Calculated properties

1. InGa3Al4As8 [C2], pressure: 1.5 GPa: PBEsol m_h* (harmonic average over directions) 0.161 mₑ
2. KCrF2Cl2 [P4/mmm]: r²SCAN (remark: not the ground state; doubtful) electron effective mass m* 0.88 mₑ
3. Ti4CuNi [P4/mmm], pressure: 2 GPa: r²SCAN volumetric strain -1.370 %
4. Mn6FeGaO2 [Fm-3m], cell parameters taken from Mn6FeGaN2: PBEsol+DMFT theoretical energy gap 0.00 eV
5. InSb3Se2Te4 [Imm2]: PBEsol DOS within ~0.2 eV of E_F 0.509 states/eV per atom
6. Fe2Co3Pt2Ni [Amm2]: PET-OMat-S (machine-learned potential) formation energy -0.05 eV atom⁻¹
7. C16H12N8Se2 [P-1], pressure: 4.5 GPa: LDA (remark: doubtful) electron effective mass m* 3.51 mₑ
8. Au2HgSiSSe3 [Cm]: r²SCANh strong-absorption edge at α = 10 × 10⁴ cm⁻¹ 2.657 eV, spectral reflectance at 589 nm 26.95 %, refractive index at 589 nm 3.154, k (589 nm) 0.122, refractive index at 193 nm 1.962, k (193 nm) 1.710
9. titanium(IV) sulfide, 2D form, +2% in-plane biaxial strain: GFN1-xTB (tight binding) total energy per atom referenced to zero strain 5.092 meV/atom, mean in-plane stress (σ_xx + σ_yy)/2 (negative in compression) 1.093 N/m
10. BaAu5 [P6/mmm]: r²SCAN mass per unit volume 13.35 g/cm³, mean NN distance 2.894 angstrom, cell length a 4.673 angstrom, cell parameter along the c axis 7.381 angstrom, mean radius of the first coordination shell around the gold site 2.935 angstrom; vs lab value: a = 5.69, c = 4.542 Å (diffraction)
11. molybdenum hexafluoride [P-31m], pressure: 1.5 GPa: vdW-DF2 volume 13.4 Å^3/atom; vs lab value: MoF6 (Pnma) at ambient pressure: volume 14.21 Å³/atom (diffraction)
12. AgBiTe [C2/c]: HSE06 electron effective mass m* 0.20 mₑ